Calculated properties

At the r2SCAN+rVV10 level, Cs3InO3 (space group C2/m) shows a volume of 24.6 Å³ per atom.

According to r2SCAN+rVV10, Cd2SiTe4 (space group I-42m) has a volume of 33.9 Å³ per atom.

At the r2SCAN+rVV10 level, vacancy-ordered double perovskite Cs2PtCl6 (space group Fm-3m) shows a volume of 28.9 Å³ per atom. Measurements on it find a volume of 29.41 Å³/atom (diffraction).

At the DFT-r2SCAN level, MnAl2Ge (space group Cmcm) shows a volume of 14.9 Å³ per atom.

According to r2SCAN+U+rVV10, NaLiMn2Br6 (space group R3) has a volume of 25.4 Å³ per atom.

At the DFT-r2SCAN level, Ba2Au5Ge2 (space group P4/mmm) shows a volume of 27.4 Å³ per atom.

At the DFT-r2SCAN level, Li2AsHS4 (space group Pmn21) shows a volume of 21.1 Å³ per atom.

According to DFT-r2SCAN, CaAg6O8 (space group Fm-3m) has a volume of 16.2 Å³ per atom.

At the r2SCAN+rVV10 level, Cs2BeTiTe4 (space group Fddd) shows a volume of 38.5 Å³ per atom.

According to DFT-r2SCAN, Ti2PdPtIn2 (space group P-6m2) has a volume of 17.4 Å³ per atom.

At the r2SCAN+U level, Mn2O3 (space group Pbca) shows a volume of 10.6 Å³ per atom. As measured, Mn2O3 (Pbca) has a volume of 10.43 Å³/atom (diffraction).

According to r2SCAN+rVV10, C12H6MnN2O4 (space group C2/c) has a volume of 11.6 Å³ per atom.